DFT results

compound & symmetry & case & experiment & functional & remark & result \\
\hline
Ru$_{5}$CoLu$_{2}$B$_{4}$ & Cmmm, #65 & - & - & PBEsol & - & length of lattice vector a 5.435 Å; unit cell dimension b 9.143 Å; lattice parameter c 5.952 Å; volumetric mass density 10.75 g/cm3; mean nearest-neighbour distance 2.267 Å; shortest Co nearest-neighbour distance 2.099 Å \\
Hf3ZrN4 & Imm2 & - & - & LDA & - & N(E) within ~0.2 eV of E$_{F}$ 0.237 states/eV per atom \\
FeLiH$_{4}$ & Cmmm, #65 & - & - & rev-vdW-DF2 & - & E$_{f}$ 0.06 eV/atom \\
TlY$_{2}$As$_{3}$ & P-6m2, #187 & - & - & PET-MAD-S 1.6 (machine-learned potential) & - & second-order elastic constant C$_{11}$ 105.2 GPa; second-order elastic constant C$_{12}$ 38.83 GPa; second-order elastic constant C$_{13}$ 44.99 GPa; second-order elastic constant C$_{33}$ 128.1 GPa; second-order elastic constant C$_{44}$ -50.71 GPa \\
Nb$_{3}$HfN$_{4}$ & Pm-3m, #221 & - & - & PBE & doubtful: it includes the strain energy of another functional's geometry & E$_{f}$ -1.16 eV/atom \\
BaCaHf2O6 & P4/mmm & at 6 GPa & - & PBE & - & calculated smallest valence-to-conduction band gap at the same k-point 3.786 eV \\
magnesium ferrite & I4$_{1}$/amd, #141 & (100) biaxial strain, ε$_{∥}$ = +2.4%, ε$_{⊥}$ = 0 & - & SevenNet-0 (machine-learned potential) & doubtful & strain energy per atom 13.60 meV/atom; mean biaxial stress (tension positive) 8.068 GPa \\
Ge2ZrHfO6 & Pmm2 & - & - & LAK & doubtful & hole conductivity effective mass (directional harmonic mean) 0.776 m0 \\
CaCdBr4 & P2/m & - & - & HSE06@PBE & - & calculated bandgap energy 4.13 eV \\
ScRh6C2Se2 & Pm & +1% biaxial strain in the (010) plane & - & PBEsol & - & length of lattice vector a 7.202 Å; unit cell dimension b 3.156 Å; lattice parameter c 7.249 Å; volumetric mass density 9.059 g/cm3; mean nearest-neighbour distance 2.129 Å; shortest Sc nearest-neighbour distance 2.442 Å \\
AlB$_{4}$P$_{5}$ & Cm, #8 & - & - & HSE06@PBE & - & calculated bandgap energy 1.23 eV \\
MgSnSiGeN$_{4}$ & Cm, #8 & ε$_{biax}$ = -1% in the (001) plane & - & mBJ & doubtful & hole conductivity effective mass (directional harmonic mean) 0.721 m0 \\
InAg$_{3}$ & P-3m1, #164 & ε$_{biax}$ = +1.2% in the (0001) plane & unstrained InAg3 (Pm-3m): volume = 17.79 Å³/atom (diffraction) & LDA & - & volume 17.8 Å3/atom \\
Cd3S2Te & I-4m2 & - & - & PBE & - & E$_{f}$ -0.56 eV/atom \\
Sn$_{4}$GeSi$_{3}$ & Pm, #6 & [010] axis strained uniaxially by -1% & - & PBE & - & longest Si bond length in the first coordination shell 2.739 Å; mean transverse strain ε$_{trans}$ 0.261 % \\
Li2Br3 & R-3c & - & - & AM05 & doubtful: it includes the strain energy of another functional's geometry & E$_{f}$ -1.08 eV/atom \\
TlGaS2 & - & sheet, on the lattice of TlGaSe2 & - & PBEsol+D3(BJ) & doubtful & ionization potential (IP) 5.95 eV \\
Co2Si & Fm-3m & spins alternating (111) planes & Co2Si (Pnma): volume = 10.89 Å³/atom (diffraction) & PBE & - & volume 12.2 Å3/atom \\
Hg$_{2}$SSe & P1, #1 & - & - & PET-OMat-S (machine-learned potential) & - & volume 28.9 Å3/atom \\
FeCoB2 & Pmc21 & -1.2% biaxial strain in the (001) plane & - & PBEsol & - & total magnetic moment per atom 0.27 μ_B/atom \\
Ba2SrTi3O9 & Amm2 & +2.4% biaxial strain in the (001) plane, other dimensions held & - & MACE-MPA-0+D3(BJ) (machine-learned potential) & - & strain energy per atom 15.88 meV/atom; mean biaxial stress (tension positive) 7.761 GPa \\
platinum(IV) sulfide & P-3m1, #164 & ε$_{biax}$ = +2% in the (0001) plane & - & r2SCAN+rVV10 & doubtful: it relaxed to a cell whose proportions differ from the given one's by over 8% & strain energy per atom 9.939 meV/atom; mean biaxial stress (tension positive) 4.287 GPa \\
SnGeSi$_{2}$O$_{8}$ & Pmmm, #47 & ε$_{biax}$ = +1% in the (001) plane & - & PBEsol & - & longest Si bond length in the first coordination shell 1.933 Å; strain along the (001) plane normal -0.296 % \\
AlB$_{3}$N$_{4}$ & P-4m2, #115 & ε$_{biax}$ = -3% in the (110) plane & - & SCAN & - & volume 6.6 Å3/atom \\